Calculations on strontium pyroniobate (Sr2Nb2O7) in Cmc21, No. 36 with r2SCANh yield a static ε_r of 46.5. In the lab, Sr2Nb2O7 (Cmc21) shows a static permittivity of 48 (at 10 kHz).
With r2SCAN+rVV10, we obtain for TmTaO4 in P2/c (remark: 4f moments left out) a net magnetization of 0.00 Bohr magnetons per atom.
Calculations on RbCu2TaTe4 in Ama2, No. 40 (gap: HSE06, wavelength: 193, period: 100, width: 30, height: 150) with an index that was given by hand (remark: with an index that was given by hand) yield an extinction ratio of the wire-grid polariser at a wavelength of 193 nm of 20.3 dB, a wire-grid transmission for the passed polarisation at 193 nm of 27 %, an index of refraction of the film at 193 nm of 1.64 and an imaginary refractive index k of the film at 193 nm of 1.64.
Calculations on InGaO3 II (carriers: holes, level: amset, length: 16, thickness: 5, oxide: 1, gates: 2, supply: 0.7, off: -8) with DEVSIM, from AMSET on r2SCAN's bands yield a pFET on-current I_on of 274 μA/μm.
With B3LYP, we obtain for Al5O6(BO3) in Cmc21 a calculated minimum direct energy gap of 7.05 eV, a calculated density of 2.90 g/cm^3 and an energy above the lowest-energy combination of other phases of -36 meV per atom. In the lab, it shows a density of 2.92 g/cm³ (ceramic, 99% dense).
With r2SCAN+U+rVV10, we obtain for chromium(III) iodide (CrI3) in P63/mcm, No. 193 a site magnetic moment (max.) of 3.12 μB, a saturation magnetisation μ_0M_s of 0.00 T and an energy advantage of parallel spin alignment over the best alternative arrangement of -7 meV per magnetic atom. In the lab, CrI3 (R-3) shows an ordered moment of 3 μB (for Cr, 4 K, neutron powder diffraction). In the lab, CrI3 (phase not stated) shows a saturation magnetisation of 0.269 T (1.5 K).
With DFT-r2SCAN, we obtain for Sc6AsS3 in C2/m (spin-orbit: if heavy) an electrical resistivity due to phonon scattering at 300 K in the direction of highest conductivity (r²SCAN plus any spin-orbit coupling correction) of 27.92 μΩ cm, a ρ_max/ρ_min over directions (r2SCAN, SOC-corrected where applicable) of 1.77, a ρ_ph(77 K) from Ziman's formula (r2SCAN, with any SOC correction) of 4.33 μΩ cm, a relative temperature coefficient of the electron-phonon resistivity, d(ln ρ)/dT, at 300 K of 0.379 % per K, a r2SCAN Drude scattering time τ of electrons at 300 K, including any SOC correction of 22.8 fs and a ħω_p (r2SCAN, incl. any SOC correction) of 2.50 eV.
With anisotropic Eliashberg theory in r2SCAN, we obtain for Dy2Hg3 in I4/mmm a T_c (anisotropic Eliashberg, r2SCAN) of 0.3 K.
Calculations on thallium bismuth sulfide (TlBiS2) in R-3m, No. 166 with HSE06+D3 yield a calculated minimum direct energy gap of 0.74 eV, a calculated density of 7.67 g/cm^3 and an energy above the lowest-energy combination of other phases of -18 meV per atom. Experiment gives TlBiS2 (R-3m) a band gap of 0.4 eV.
With DFT-r2SCAN, we obtain for MnCo3Si4 in R3, No. 146 a site magnetic moment (max.) of 0.60 μB, a saturation magnetisation μ_0M_s of 0.27 T and an energy advantage of parallel spin alignment over the best alternative arrangement of 27 meV per magnetic atom.
With AMSET (on r2SCAN's bands), we obtain for Mg2ZnTe3 in Cc (wavelength: 355, thickness: 2000, diameter: 80, bias: 5, gap: HSE06, bands: semilocal, shift: 0.58) (remark: with an input set by hand) a μ_e in the photodiode of 273.7 cm²/Vs and a hole mobility in the photodiode of 34.3 cm²/Vs.
Calculations on CsCl-type GdRh with DFT-r2SCAN yield a G-modulus of 30 GPa and an E-modulus of 84 GPa.